DFT results

With PBEsol, we obtain for rhombohedral AsCaGa2O7P (space group R3, No. 146) an atomic volume of 14.9 A^3/atom. With r²SCAN, we obtain for monoclinic GeO8SrV2 (space group C2/m, No. 12) an atomic volume of 13.8 A^3/atom. With r²SCAN, we obtain for tetragonal CaIr2Zn4 (space group I4/mmm, No. 139) an atomic volume of 15.6 A^3/atom. Calculations on B2 IrYb with PET-OMat-S (machine-learned potential) yield an atomic volume of 19.1 A^3/atom. As measured, it has a volume of 18.73 Å³/atom (diffraction). Calculations on Y4HfN5 (space group I4/m) with PBEsol yield an atomic volume of 13.5 A^3/atom. With LDA, we obtain for SnSTe (space group P21/m) (remark: doubtful: it relaxed to a cell whose proportions differ from the given one's by over 8%) an atomic volume of 26.3 A^3/atom. With r²SCAN, we obtain for FeCo4 (space group P-3m1) an atomic volume of 11.0 A^3/atom. With PET-OMAD-S (machine-learned potential), we obtain for triclinic ruthenium tetraphosphide an atomic volume of 15.3 A^3/atom. As measured, it has a volume of 15.44 Å³/atom (diffraction). With MACE-MPA-0 (machine-learned potential), we obtain for monoclinic Ga2O7Si2 (space group C2/m, No. 12) an atomic volume of 10.7 A^3/atom. With PET-OMAD-S+D3(BJ) (machine-learned potential), we obtain for cubic HHfN (space group F-43m, No. 216) an atomic volume of 9.7 A^3/atom. Calculations on rhombohedral AlCu7 (space group R-3m, No. 166) with PET-OMat-S (machine-learned potential) yield an atomic volume of 12.2 A^3/atom. Calculations on orthorhombic Co5NiPt4 (space group Cmmm, No. 65) with PET-OMat-S (machine-learned potential) yield an atomic volume of 12.9 A^3/atom. Calculations on monoclinic CrNi3Pt (space group C2/m, No. 12) with r2SCAN+rVV10 yield an atomic volume of 11.5 A^3/atom. Calculations on rhombohedral Pb3Se5Sn2 (space group R-3m, No. 166) with PET-OMAD-S (machine-learned potential) yield an atomic volume of 27.6 A^3/atom. With LAK, we obtain for HfSnGeSiO8 (space group Imm2) an atomic volume of 10.6 A^3/atom. Calculations on tetragonal Cd2GaLiTe4 (space group I-42m, No. 121) with r²SCAN yield an atomic volume of 32.7 A^3/atom.